Computed values

With GFN1-xTB (tight binding), we obtain for a two-dimensional crystal of ordered WSe1.5S0.5 (uniaxial ε = +3% along the shortest lattice translation) a calculated direct gap E_g,dir of 1.877 eV.

Calculations on Sn5CdO6 [P4mm] with rev-vdW-DF2 yield a calculated direct gap E_g,dir of 1.052 eV.

When CdF2 (Fm-3m) at ambient pressure is measured, the smallest direct gap is 8.7 eV. With GW (G0W0@PBE), we obtain for fluorite CdF2 [Fm-3m] (at 4 GPa) a calculated direct gap E_g,dir of 6.263 eV.

When unstrained Ba2ScTaO6 (Fm-3m) is measured, the band gap is 4.66 eV (powder, diffuse reflectance). With B3LYP, we obtain for Ba2ScTaO6 [Pmm2] (-3% biaxial strain in the (010) plane) a calculated direct gap E_g,dir of 2.857 eV.